Simulation summary

When tetragonal silver thiogallate is calculated with PBE, the volume is 22 Å³/atom. In experiments on AgGaS2 (I-42d), the volume is 21.15 Å³/atom (diffraction).
We ran r2SCAN on orthorhombic dicobalt silicide and found that its density of states within about 0.4 eV of the Fermi level is 0.637 states/eV per atom, its spin polarisation near the Fermi level is -35.69 % and its largest spin moment on one atom is 1.102 μB.
When orthorhombic TlI (thallium(I) iodide) (Cmcm) is calculated with HSE06@PBE, the calculated smallest direct gap is 2.533 eV. Experimentally, it has a band gap of 2.79 eV.
When rhombohedral CdMg₄S₅ (R3m) is calculated with B3LYP, the calculated widest gap near the Fermi level is 3.648 eV and the calculated gap between filled and empty levels is 3.648 eV.
When Mg3ZnTeSe3 (Imma) is calculated with r2SCAN, the volume is 22 Å³/atom.
We ran PBE0@PBE on tetragonal lead(II) oxide and found that its calculated smallest direct gap is 3.913 eV. Measurements on it find a smallest direct gap of 2.84 eV (300 K, optical absorption).
We ran LDA on tetragonal CoFe₂Ni (P4/mmm) and found that its net magnetic moment is 1.9 μB/atom.
When a free-standing 2D crystal of 6R-lead(II) iodide (1 layer) is calculated with PBE+D3(BJ), the cleavage energy is 0.2 J/m2.
When β-zinc diphosphide is calculated with vdW-DF-cx, the calculated widest gap near the Fermi level is 0.697 eV and the calculated gap between filled and empty levels is 0.697 eV. Experiment gives it a band gap of 1.6 eV (beta, monoclinic, exciton optical spectroscopy).
When tetragonal CuO (cupric oxide) (P4₂/mmc) is calculated with PBE, the volume is 11 Å³/atom. In experiments on CuO (C2/c), the volume is 9.85 Å³/atom (diffraction).
We ran HSE06@PBE on a (101̄0) surface slab of ZnO (zinc oxide) (about 11 Å thick, with Mg for the outermost Zn) and found that its calculated band gap is 2.8 eV.
We ran rVV10 on Sn2Ge6TeSSe6 (Cm) and found that its mean electron effective mass is 0.28 m_e.
When a free-standing 2D crystal of HgI2-type zinc chloride (2 layers) is calculated with HSE06@PBE, the calculated band gap is 5.5 eV.
When the (001) surface of BiSeCl (Pnma) (7.8 Å film) is calculated with HSE06@PBE, the calculated band gap is 2.5 eV.
When Na8MgIn3Pb4 (P-6m2) is calculated with PBE, the density is 4.725 g/cm³, the mean distance to the nearest neighbour is 3.212 Å, the lattice constant a is 5.263 Å, the lattice constant c is 20.24 Å, the mean distance from Mg to its 3 nearest neighbours is 3.038 Å and the mean distance from In to its 3 nearest neighbours is 3.124 Å.
We ran HSE06 on wurtzite indium phosphide (101̄0) (10.8 Å film) and found that its electron affinity is 3.7 eV. In the lab, InP (zincblende, F-43m) shows an electron affinity of 4.37 eV.
When monoclinic Mg₄S₃Te₃Zn₂ (Cm) is calculated with vdW-DF-C09, the volume is 26 Å³/atom.
We ran PBE+D3 on a (110) film of ZnSe (about 12 Å thick, with Te for the outermost Se) and found that its calculated smallest direct gap is 1.499 eV.
When Cu substituting for Mg in MgZn3O4 (P3m1) (1 in 4) is calculated with HSE06, the calculated gap between filled and empty levels is 2.773 eV, the net spin moment of the cell is 1 μB and the largest spin moment on one atom is 0.780 μB.
When the neutral V_{Al} defect (site 3 of 5) in trigonal Al₁₀MoTi (P312) (36-atom cell, from the pure elements) is calculated with PBEsol (remark: doubtful: it includes the strain energy of another functional's geometry), the formation energy is 2.2 eV.
When rhombohedral GaS (gallium(II) sulfide) (R3̄m) is calculated with r2SCAN+D3(BJ), the lattice constant a is 3.587 Å and the lattice constant c is 23.22 Å. In the lab, it shows a = 3.605, c = 23.45 Å (3-layer polytype, powder X-ray diffraction).
When Ga substituting for Sn in SnGe6Si (P3m1) (1 in 4) is calculated with PBEsol (remark: doubtful), the density of states within about 0.4 eV of the Fermi level is 0.088 states/eV per atom.
We ran PBEsol on zinc-blende GeSn (110) (6.6 Å film, hydrogen-capped) and found that its ionization energy is 4.6 eV.
When the neutral V_{O} defect (next to 1 Hf and 2 Sn) in orthorhombic HfO₄Sn (Cmmm) (24-atom cell, from the pure elements) is calculated with MACE-MPA-0 (machine-learned potential), the formation energy is 4.6 eV.
We ran HSE06 on a free-standing 2D crystal of Ge₄Se₃Te (remark: doubtful: the k-mesh, or the interpolation on it, may be too coarse) and found that its ionization energy is 4.5 eV.
We ran MACE-MPA-0+D3(BJ) (machine-learned potential) on a free-standing 2D crystal of beta-gallium selenide (P6₃/mmc) (1 layer) and found that its cleavage energy is 0.3 J/m2.
When monoclinic SSe₃W₂ (P2₁/m) is calculated with PBE+D3(BJ), the hole mass (harmonic mean over directions) is 0.814 m_e.
We ran PBE on the Cl_{S} defect in a sheet of WS₂ (tungsten disulfide) (1 in 24) and found that its calculated widest gap near the Fermi level is 1.669 eV and its calculated gap between filled and empty levels is 0.000 eV.
We ran PBE0@PBE on the neutral V_{S} defect (site 1 of 7) in monoclinic S₇SeW₄ (Pm) (24-atom cell) and found that its calculated widest gap near the Fermi level is 1.513 eV and its calculated gap between filled and empty levels is 1.513 eV.
When K2NiF4-type MnO₄Sr₂ (001) (12.5 Å film) is calculated with r2SCAN (remark: not the ground state), the largest spin moment on one atom is 2.765 μB.
We ran PET-OMat-S (machine-learned potential) on the neutral V_{N} defect (next to 1 Ge and 2 Si) in hexagonal Ge₃N₈Si₃ (P6̄) (28-atom cell, from the pure elements) and found that its formation energy is 3.9 eV.
When the (11-20) surface of InGaAs2 (P3m1) (8.3 Å film) is calculated with r2SCAN, the ionization energy is 5.4 eV.